Calculated properties

DFT (r2SCAN) gives Zr3TaNi2 [Fmm2] an absolute value of the nuclear quadrupole coupling constant of nickel of 6.70 MHz and a highest pure quadrupole resonance frequency of nickel of 3.62 MHz. DFT (r2SCAN) predicts that MoCr2Ga [P42/mmc] has a Bader volume averaged over Mo sites of 16.2 Å^3, a Bader volume averaged over Cr sites of 12.4 Å^3 and a Bader volume averaged over Ga sites of 15.0 Å^3. DFT (r2SCAN) gives CsCe(SeO4)2 [P-3] a me* (DOS) of 14 m₀, a NC (300 K) of 1.3e+21 cm^-3, an energy separation to the next conduction band of the same spin of 0.00 eV, a hole DOS effective mass of 28 m₀ and an effective valence band density of states (300 K) of 3.7e+21 cm^-3. DFT (r2SCAN) predicts that rubidium monofluorophosphate (Rb2PO3F) [Pnma] has a VB1–VB2 splitting of 0.00 eV. r2SCAN+rVV10 predicts that C24H10Br2F8N4 [P-1] has an average electron effective mass of 15.00 m₀. r2SCAN+rVV10 gives K4LaNp3Te8 [R-3m] a μ_Np of 3.86 μ_B. DFT (r2SCAN) predicts that Th2BeC2 [I4/mmm] has an Im ε_inter at ħω = 3 eV of 7.7 and an Im ε_inter at ħω = 5 eV of 7.7. DFT (r2SCAN) gives Ni2Rh4Sn2B [I4/mmm] a R at λ = 450 nm of 55 %, a R at λ = 550 nm of 63 %, a R at λ = 633 nm of 63 % and a R at λ = 650 nm of 63 %. r2SCAN+rVV10 predicts that TlInF2 [P4mm] has a 5p-projected electron count per In site in the occupied bands of 0.8, an In 5p-band center vs. VBM (occupied states) of -4.69 eV, a 2p-projected electron count per F site in the occupied bands of 5.6 and a F 2p-band center vs. VBM (occupied states) of -5.57 eV. r2SCAN+rVV10 gives BiCdSe2Cl [C2/m] an electron effective mass me* along the b direction of 0.17 m₀, an electron mass parallel to the c-axis of 0.34 m₀ and an effective mass of electrons along the crystallographic a axis of 0.74 m₀. DFT (r2SCAN) predicts that Ni5RuPt4 [P4/mmm] has an Im ε_inter at ħω = 0.5 eV of 141, an Im ε_inter at ħω = 0.75 eV of 100, an Im ε_inter at ħω = 1 eV of 62, an Im ε_inter at ħω = 1.25 eV of 46, an Im ε_inter at ħω = 1.5 eV of 37 and an Im ε_inter at ħω = 2 eV of 24. DFT (r2SCAN) gives Zr3C2As [P63/mmc] an unscreened plasma frequency of 4.13 eV, a Fermi-surface rms average of vF of 5.54 ×10⁵ m/s, a ρλ of 16.5 ×10⁻¹⁶ Ω m², a smallest intraband plasma frequency of 2.30 eV, a plasma frequency along the direction where it is highest of 4.79 eV and a product of bulk resistivity and mean free path (ρ0λ) along the optimal axis of 12.3 ×10⁻¹⁶ Ω m². DFT (r2SCAN) predicts that La4Cd2TlIn [R-3m] has a ΔHf of -0.50 eV/atom. r2SCAN+rVV10 predicts that Na2TlSnBr6 [R3] has a cell volume per atom of 32.2 A^3/atom. DFT (r2SCAN) gives BaSrPdPt [Amm2] a R at λ = 450 nm of 44 %, a R at λ = 550 nm of 43 %, a R at λ = 633 nm of 41 % and a R at λ = 650 nm of 42 %. DFT (r2SCAN) predicts that Sr3Mg4Ag4 [Immm] has a cell volume per atom of 26.4 A^3/atom. DFT (r2SCAN) gives Y3NiAl3Ge2 [P-62m] a R at λ = 450 nm of 49 %, a R at λ = 550 nm of 48 %, a R at λ = 633 nm of 48 % and a R at λ = 650 nm of 50 %. DFT (r2SCAN) gives La2Ir2In [C2/c] a 5s-projected electron count per In site in the occupied bands of 1.1, an occupied In 5s band center relative to the Fermi level of -6.03 eV, a 5p-projected electron count per In site in the occupied bands of 2.1 and an occupied In 5p band center relative to the Fermi level of -2.42 eV. DFT (r2SCAN) predicts that bismuth phosphate (BiPO4) [I41/amd] has a r2SCAN gap without SOC of 5.08 eV. As measured, BiPO4 (P21/c) has an optical gap of 3.8 eV (from a Tauc plot for an indirect gap, at an unstated temperature, by diffuse reflectance, on a powder). DFT (r2SCAN) predicts that Li4FeH6 [Im-3m] has an average electron effective mass of 0.85 m₀. DFT (r2SCAN) predicts that SrHClF2 [P21/m] has a hole effective mass along a of 1.3 m₀ and a hole effective mass along the b axis of 1.4 m₀. DFT (r2SCAN) predicts that Li2Ca3PuO6 [C2/m] has a minimum Pu–O interatomic distance of 2.23 Å, a minimum Ca–O interatomic distance of 2.32 Å and a minimum Li–O interatomic distance of 2.34 Å. r2SCAN+U predicts that Sn2MoO6 [P42/mnm] has a Weiss temperature θW of -36 K. r2SCAN shifted to the HSE06 gap predicts that lithium borocarbide (LiBC) [P63/mmc] has a theoretical optical absorption onset relative to Eg of 0.33 eV, an E_onset (direct absorption, α = 10/μm) of 1.96 eV, an absorption coefficient at 589 nm from direct transitions of 46 per μm and an ideal solar cell efficiency η (thickness L = 0.5 μm, direct absorption) of 19.1 %.